First-principles data

Q: What does r2SCAN give for Sr<sub>3</sub>Lu<sub>4</sub>O<sub>9</sub> (strontium lutetium oxide) (R32)?
A: The formation enthalpy is -3.52 eV atom⁻¹.

Q: What does r²SCAN+D4 give for a neutral fluorine interstitial (F<sub>i</sub>) in ordered Mg<sub>0.75</sub>Cd<sub>0.125</sub>Zn<sub>0.125</sub>O (C2/m) (relative to the pure elements, supercell of 32 atoms)?
A: The formation energy E<sub>f</sub> is 0.52 eV.

Q: What does PBEsol+DMFT give for NbS<sub>2</sub> (niobium disulphide) (Cmcm)?
A: The maximum dynamically screened moment of a d shell in the paramagnetic state is 0.243 μB, the largest instantaneous d-electron local moment is 1.690 μB and the quasiparticle mass enhancement is 1.169.

Task: estimate the PBEsol result for the intermetallic Mg<sub>4</sub>NiAu<sub>2</sub>(10-10) surface (R-3m) (thickness t = 3.9 Å).
Answer: N(E) within ~0.2 eV of E<sub>F</sub> 0.462 states/eV per atom

Q: What does HSE06 give for a bismuth substitutional on silicon (Bi<sub>Si</sub>) in B2 iron monosilicide (substituted fraction x = 1/16)?
A: The substitutional energy is 6.84 eV.

Q: What does MACE-MPA-0 (machine-learned potential) give for ordered Ca<sub>4</sub>Mg<sub>1.5</sub>Zn<sub>1.5</sub> (Amm2)?
A: The atomic volume is 30.4 Å³ per atom.

Task: estimate the PBEsol+DMFT result for a (100) slab of BaCrS<sub>2</sub> (barium chromium sulfide) (P4/nmm) (thickness t = 4.5 Å).
Answer: maximum dynamically screened moment of a d shell in the paramagnetic state 3.841 μB and largest instantaneous d-electron local moment 3.988 μB

Task: estimate the r²SCAN+rVV10 result for a neutral aluminum-on-platinum antisite defect (Al<sub>Pt</sub>) in intermetallic CoPt<sub>2</sub>Al<sub>4</sub> (R-3m) (relative to the pure elements, supercell of 28 atoms).
Answer: formation energy E<sub>f</sub> 3.62 eV

Q: What does BEEF-vdW give for a neutral hydrogen interstitial (H<sub>i</sub>) in Ba<sub>4</sub>SbS<sub>2</sub> (P2<sub>1</sub>/m) (relative to the pure elements, supercell of 28 atoms) (remark: doubtful: it includes the strain energy of another functional's geometry)?
A: The formation energy E<sub>f</sub> is -1.20 eV.

Task: estimate the PBEsol result for the intermetallic FeCo<sub>5</sub>(10-10) surface (P-3m1) (thickness t = 6.8 Å) (remark: doubtful: the cells may differ in a second way, such as a distortion that only some of them made, so their differences needn't come from the stated change).
Answer: WF 4.88 eV

Q: What does BEEF-vdW give for Ta substituting for In in PdIn (Pm-3m) (1 in 16)?
A: The substitutional energy is 1.22 eV.

Task: estimate the HSE06 result for a (101) surface slab of BaCo<sub>2</sub>Si<sub>2</sub> (barium cobalt silicide) (around 11 Å in thickness, indices relative to the ordered structure's axes).
Answer: N(E) within ~0.2 eV of E<sub>F</sub> 0.252 states/eV per atom

Q: What does HSE06+D3(BJ) give for a tantalum substitutional on hafnium (Ta<sub>Hf</sub>) in HfZr<sub>2</sub>S<sub>6</sub> (hafnium zirconium sulfide) (R-3) (substituted fraction x = 1/4)?
A: The calculated max. energy gap near E<sub>F</sub> is 1.438 eV and the calculated E<sub>gap</sub> (HOMO-LUMO) is 0.000 eV.

Q: What does HSE06 give for PdNi<sub>5</sub>Te<sub>8</sub> (palladium nickel telluride) (F-43m)?
A: The calculated band gap is 0.00 eV.

Q: What does r2SCAN give for intermetallic Ta<sub>2</sub>NbWIr (Fmm2)?
A: The N(E) within ~0.4 eV of E<sub>F</sub> is 0.577 states/eV per atom and the energy relative to the composition-weighted average of Ta<sub>2</sub>W<sub>2</sub>Ir and Ta<sub>2</sub>Nb<sub>2</sub>Ir in their I4/mmm forms is -28.01 meV per atom.

Q: What does r2SCAN give for Ba<sub>3</sub>LaRu<sub>2</sub>O<sub>9</sub> (barium lanthanum ruthenium oxide) (P6<sub>3</sub>/mmc)?
A: The cell length a is 5.962 Å and the c is 15.14 Å.
Measurements on Ba3LaRu2O9 (P63/mmc) find a = 5.951, c = 15.009 Å (6-layer polytype, powder, 1.5 K, neutron Rietveld).